Calculated properties

crystal, space group, system, method, remark, highest Γ-point phonon frequency [cm⁻¹], experiment
Mn2Ni2N, No. 65, -, PET-OMat-S (machine-learned potential), without LO-TO splitting, 510, -
ordered WSe0.5Te1.5, No. 156, at a pressure of 4.5 GPa, r2SCAN+D3(BJ), without LO-TO splitting, 287, -
Y2AlBN4, No. 6, -, DFT (PBEsol), without LO-TO splitting, 1069, -
La2BiAlO6, P4/mmm, -, PET-OMat-S (machine-learned potential), without LO-TO splitting, 773, -
Pb2SnTiO6, No. 99, -, DFT (PBE), without LO-TO splitting, 728, -
trigonal Te, No. 152, (0001)-plane biaxial strain: +0.75%, PBEsol+D3, without LO-TO splitting, 123, "unstrained Te (trigonal, P3121): highest zone-centre phonon 140 cm⁻¹ (300 K, Raman scattering)"
ZnHgSTe, Pmm2, +4.5% shear strain between [100] and [001], r2SCAN meta-GGA, without LO-TO splitting, 241, -
Na2TeO4, No. 70, -, SevenNet-l3i5 (machine-learned potential), without LO-TO splitting, 769, -
PbSi5C6, No. 156, -, PET-OMAD-S+D3(BJ) (machine-learned potential), without LO-TO splitting, 915, -
TiWNS, No. 187, -, PET-OMat-S (machine-learned potential), without LO-TO splitting, 541, -
CuAu-ordered In0.5Ga0.5P, -, "uniaxial strain ∥ [110]: +1.5%, transverse dimensions constant", DFT (PBEsol), without LO-TO splitting, 330, "unstrained In0.5Ga0.5P (alloy, F-43m): highest zone-centre phonon 372 cm⁻¹ (infrared transmission)"
PtNi4Cu5, No. 123, -, MACE-MPA-0 (machine-learned potential), without LO-TO splitting, 242, -